DFT results

Compound  Space group  Case  Method  Remark  Magnetic moment [μB/atom]  expt.
LaNiFeAl2  P4/nmm  -  r2SCAN meta-GGA  -  0.35  -
Fe3Co2  I4/mmm  (001) slab, film thickness 7.0 Å  BEEF-vdW  -  2.44  -
NaRuBi2O6  P21/c  (001) surface, 8.0 Å film  HISS  not the ground state  0.30  -
CaVO3  -  (100) film, around 8 angstroms thick, outermost oxygen swapped out for sulfur  r2SCAN meta-GGA  -  0.20  -
Fe2Co3Pt4  C2/m  (001) slab, film thickness 22.5 Å  r2SCAN meta-GGA  -  1.56  -
Co5Ni4Cu3  Cm  -  DFT (PBEsol)  doubtful: a reported test of magnetic order or of stability may not show what is said of it  0.86  -
FeCo3Ga4  P4/mmm  -  r2SCAN+rVV10  -  0.48  -
Cu3V2O8  -  (001) film, about 12 Å thick  DFT (PBEsol)  -  0.08  -
Fe2Ni3Cu  P4/mmm  (110) slab, film thickness 5.3 Å  DFT (PBEsol)  -  1.28  -
Cr3Co  -  (001) film, film thickness ~8 Å, {110}-oriented with respect to the parent cubic axes, Cu in place of the outermost Co  r2SCAN meta-GGA  doubtful  0.80  -
MnRhNiAl  F-43m  -  DFT (PBEsol)  -  1.08  -
GdPd2Si3  P6/mmm  -  DFT (PBEsol)  -  1.14  -
UCuSb2  P4/nmm  (100) slab, film thickness 4.3 Å  optB86b-vdW+SOC  -  0.32  -
FeCo5Zn2  I4/mmm  (100) slab, film thickness 3.9 Å  DFT (PBEsol)  -  1.37  -
Pt4NiAu  P4/mmm  (101) slab, film thickness 10.7 Å  r2SCAN meta-GGA  -  0.31  -
CoPt3Ni2  C2/m  (100) slab, film thickness 12.9 Å  DFT (PBEsol)  -  0.74  -
Ru2Co3Ni  P3m1  (11-20) slab, film thickness 6.5 Å  DFT (PBEsol)  -  1.00  -
Fe5Ir  Cmmm  (100) surface, 4.0 Å film  HISS  -  2.79  -
CoSb2O6  P-31m  (11-20) slab, film thickness 10.4 Å  r2SCAN meta-GGA  not the ground state  0.33  -
SrCuCo2F8  Cmmm  (010) slab, film thickness 3.6 Å  HISS  -  0.58  -
rock-salt CoO  -  -  r2SCAN meta-GGA  -  1.50  -
UPS  P4/nmm  -  LDA+SOC  -  0.17  saturation moment per atom = 0.3433 μB (single crystal, 20 K, vibrating-sample magnetometry)
CoNi3Cu2  P4mm  -  HSE06 hybrid DFT  doubtful: the cells may be in different spin or electronic states, so their differences needn't come from the stated change  0.70  -
TiCo8  I4/mmm  (110) slab, film thickness 10.5 Å  r2SCAN meta-GGA  doubtful  1.43  -
MgMnIn4Se5S3  P1  -  DFT (PBEsol)  -  0.35  -
ZrMnRh2  Fm-3m  (110) slab, film thickness 8.9 Å  DFT (PBEsol)  -  1.08  -
MnSbTe  P3m1  sheet, 1 ML  r2SCAN+rVV10  -  1.01  -
PuIr2Si2  P4/nmm  (100) slab, film thickness 6.1 Å  r2SCAN meta-GGA  not the ground state  1.08  -
Fe4Pt4Ni  I4/mmm  (110) surface, 11.4 Å film  HISS  doubtful: the run may have ended in a false, metastable or unconverged electronic or spin state  1.76  -
Pd2Ni  Immm  (010) slab, film thickness 9.2 Å  SOGGA  -  0.50  -
Fe3Pt  -  (100) film, around 7 angstroms thick, outermost iron swapped out for molybdenum  r2SCAN meta-GGA  doubtful  1.00  -
Mn2AlSi  P4/mmm  (110) slab, film thickness 6.1 Å  HSE06 hybrid DFT  -  1.76  -